Formula & Symmetry & System & Functional & Remark & Result & lab value \\
\hline
trigonal ScGa$_2$Al$_3$N$_6$ & P3m1 & neutral Ga$_\text{Al}$ (site 1 of 3), simulation box of 36 atoms & evGW0@r2SCAN & - & theoretical widest gap near the Fermi level 4.456 eV; theoretical gap between filled and empty levels 4.456 eV & - \\
triclinic CuTe$_2$Se$_2$ & P-1 & neutral V$_\text{Te}$, 30-atom supercell, referenced to the pure elements & LDA & doubtful: it includes the strain energy of another functional's geometry & formation energy 0.77 eV & - \\
orthorhombic HfO$_2$ (hafnium(IV) oxide) & Pmn2$_1$ & (100) face, 6.8 Å thin film & HSE12s & - & theoretical smallest direct gap 5.262 eV & bulk HfO2 (monoclinic, P21/c): smallest direct gap = 5.61 eV (powder, 300 K, diffuse reflectance) \\
tetragonal K$_2$CdGeO$_4$ & I-4 & (100) face, 14.7 Å thin film & LDA & doubtful: it includes the strain energy of another functional's geometry & surface energy 0.62 J/m² & - \\
tetragonal Nb$_5$Pd$_4$Au & P4/mmm & (110) face, 5.9 Å thin film & HISS & - & work function 4.22 eV & - \\
monoclinic ordered W$_{0.5}$Mo$_{0.5}$SeTe & Cm & nanosheet, number of layers: 2 & r2SCAN-L & - & electron affinity 3.78 eV & - \\
monoclinic ordered GaTe$_{0.375}$Se$_{0.625}$ & Cm & - & PBEsol+D3 & doubtful: it includes the strain energy of another functional's geometry & formation energy -0.45 eV per atom & - \\
hexagonal Y$_6$FeTe$_2$ & P-62m & Cl$_\text{Te}$, substitution level 1/6 & SCAN+rVV10 & - & density of states within about 0.4 eV of the Fermi level 0.890 states/eV per atom; spin polarisation near the Fermi level 5.84 %; net spin moment of the cell 4.612 μB; largest spin moment on one atom 2.519 μB & - \\
Co2Ni2GeSi3 & Pm & neutral Si-on-Ge antisite, 32-atom cell & r2SCAN+rVV10+SOC & - & density of states within about 0.4 eV of the Fermi level 0.311 states/eV per atom & - \\
NiAl2O4 & Imma & neutral O vacancy (next to 2 Al and 2 Ni), 28-atom cell & PBEsol+DMFT & - & largest lasting moment of a d shell in the paramagnet 1.866 μB; largest instantaneous moment of a d shell 1.900 μB & - \\
triclinic SnSi$_5$ & P1 & neutral V$_\text{Si}$ (site 1 of 10), 36-atom host supercell, Sn-rich regime & PET-MAD-S 1.6 (machine-learned potential) & - & formation energy 2.51 eV & - \\
tetragonal YFeIrSi$_2$ & I-4m2 & - & SevenNet-l3i5 (machine-learned potential) & - & lowest optical phonon at the zone centre (negative if imaginary) 122.0 cm⁻¹ & - \\
orthorhombic ordered Hf$_{0.75}$Ti$_{0.25}$Bi & Pmmn & neutral Bi$_\text{Ti}$, 32-atom supercell, referenced to the pure elements & r2SCAN+D3(BJ)-ATM & doubtful: it includes the strain energy of another functional's geometry & formation energy 1.72 eV & - \\
NbPd$_8$ & - & (100) slab, t$_{film}$ ≈ 8 Å, surface ∥ parent {110}_cubic, outermost Pd → Pt & r2SCAN & - & work function 5.42 eV & - \\
trigonal HgZn$_2$S$_2$Se & P3m1 & Au$_\text{Hg}$, substitution level 1/4 & PBEsol & - & substitution energy 1.02 eV & - \\
Sc2ZrAlC & P4/mmm & - & HSE06 & - & density of states within about 0.4 eV of the Fermi level 0.322 states/eV per atom & - \\
monoclinic BiNbO$_4$ (bismuth orthoniobate) & C2/c & (010) face, 5.6 Å thin film & HISS+SOC & - & theoretical band gap 4.28 eV & bulk BiNbO4 (phase not stated): band gap = 3.5 eV \\
tetragonal NbCu$_2$ & I4/mmm & (100) face, 5.4 Å thin film & r2SCAN & - & mean distance to the nearest neighbour 2.482 Å; distance between the film's outermost nuclei 3.933 Å; shortest distance between two atoms 2.420 Å & - \\
orthorhombic Ti$_3$Rh & Cmcm & (001) face, 13.1 Å thin film & PET-OMAD-S (machine-learned potential) & - & surface energy 2.00 J/m² & - \\
trigonal FeCo$_8$Ni$_3$ & P-31m & (10-10) face, 7.4 Å thin film & HSE06 & - & magnetic moment 1.80 μB per atom & - \\
rhombohedral ZnIn$_4$P$_4$S & R3m & (11-20) face, 8.2 Å thin film & HSE06 & - & theoretical band gap 2.01 eV & - \\
K4MgCdSn2 & P-6m2 & (11-20) surface, 7.8 Å film & PBEsol & - & work function 2.65 eV & - \\
Mg4ZnGa & P4/mmm & (110) surface, 4.6 Å film & vdW-DF-C09 & - & work function 3.19 eV & - \\
triclinic Ir$_2$Rh$_3$Ni$_2$ & P-1 & - & PBEsol & - & density of states within about 0.4 eV of the Fermi level 1.380 states/eV per atom & - \\
tetragonal BaYCuNiO$_5$ & P4mm & Ag$_\text{Cu}$, substitution level 1/4 & r2SCAN & doubtful & substitution energy 0.64 eV & - \\
orthorhombic ordered Ta$_{0.5}$Nb$_{1.5}$C & Pmc2$_1$ & - & PBEsol & - & density of states within about 0.4 eV of the Fermi level 0.421 states/eV per atom; shear modulus (Hill average) 131.9 GPa; Young's modulus (Hill average) 336.3 GPa; highest zone-centre vibration of the computed cell 682.5 cm⁻¹; energy of mixing from Nb2C and Ta2C in the Pnma structure 4.478 meV/atom; Poisson's ratio (Hill average) 0.275 & - \\
orthorhombic Ta$_3$W$_2$C$_5$ & Immm & (010) face, 8.8 Å thin film & MACE-MPA-0 (machine-learned potential) & - & surface energy 1.62 J/m² & - \\
Mg2SSe & I-42d & (110) surface, 10.2 Å film & PBEsol+D3(BJ) & - & electron affinity 3.30 eV & - \\
orthorhombic Ba$_2$Cu$_3$O$_5$ & Cmmm & (100) face, 4.0 Å thin film & HSE06 & doubtful: it includes the strain energy of another functional's geometry & surface energy 0.65 J/m² & - \\
zincblende magnesium telluride & - & Si$_\text{Te}$, substitution level 1/16 & r2SCAN+D3(BJ) & - & theoretical widest gap near the Fermi level 1.966 eV; theoretical gap between filled and empty levels 0.000 eV & undoped MgTe (zincblende, F-43m): band gap = 3.4 eV (direct, low temperature) \\
trigonal Pb$_2$CdSe$_3$ & P-3m1 & - & r2SCAN & - & formation energy -0.66 eV per atom & - \\
orthorhombic CoNiAg$_{14}$ & Cmmm & - & HSE06 & doubtful: it includes the strain energy of another functional's geometry & formation energy 0.10 eV per atom & - \\